HISS run on Ba₂CN₂I₂ (C2/m) finished: calculated E_g^dir = 5.193 eV, hole effective mass m_h* harmonically averaged over directions = 1.040 m0
sX-LDA run on Rb₂MoO₂S₂ (C2/c) finished: calculated E_g^dir = 2.928 eV
GW (G0W0@r²SCAN) run on YAlCO (P63mc) finished: calculated E_g^dir = 3.239 eV
HSE06 hybrid DFT run on BaSnO3 (C2/c), (010) surface, 10.4 Å film finished: calculated E_g^dir = 3.053 eV [experiment: bulk BaSnO3 (cubic perovskite, Pm-3m): smallest direct gap = 3.1 eV (single crystal, optical transmission)]